Simulation summary

NaLuRuH6 (space group F-43m) | mBEEF | theoretical band-gap energy 3.32 eV
Li2TlAlSe4 (space group I-4), -2% biaxial strain in the (001) plane | DD-PBE0 | theoretical band-gap energy 2.49 eV
InAl3PSb3 (space group R3m) | DFT (LDA) | theoretical band-gap energy 0.18 eV
SiGeO4 (space group Cc) | DD-RSH-CAM | theoretical band-gap energy 10.02 eV
LuNbO4 (lutetium orthoniobate) (space group C2/m), lattice fixed to that of GaNbO4 | DD-RSH-CAM | theoretical band-gap energy 6.59 eV
LaYGa2Si2 (space group P-3m1), lattice fixed to that of LaYGa2Al2 | hybrid DFT (HSE06) | theoretical band-gap energy 0.00 eV
InSb (indium monoantimonide) | EV93 (remark: doubtful: the gap is so narrow that the bands may be crossed or inverted) | theoretical band-gap energy 0.08 eV; vs experiment: band gap = 0.16 eV
Ba3HfZrTiO9 (space group P3m1), (0001) biaxial strain, ε = +1% | optB88-vdW | theoretical band-gap energy 2.38 eV
GaAl2As2Bi (space group Cm), lattice fixed to that of GaAl2As2Sb | ωB97X | theoretical band-gap energy 5.19 eV
ordered BaSe0.75Te0.25 (space group I4/mmm), [110] axis strained by +1%, remaining dimensions unchanged | WC | theoretical band-gap energy 1.64 eV
NaInSiO4 (space group I-4) | SCAN | theoretical band-gap energy 3.31 eV
SrCaPtAu (space group F-43m) | LAK | theoretical band-gap energy 0.00 eV
CdHgZn6Se8 (space group P3m1), lattice fixed to that of CdHgZn6S8 | DD-r2SCANH | theoretical band-gap energy 1.87 eV
Y3LiNiCuAl3 (space group P-6) | hybrid DFT (HSE06) | theoretical band-gap energy 0.00 eV
ZrCo2In (space group Immm) | DFT (PBEsol) | theoretical band-gap energy 0.00 eV
Ca2Al3InO8 (space group Pm) | DFT (PBEsol) | theoretical band-gap energy 3.49 eV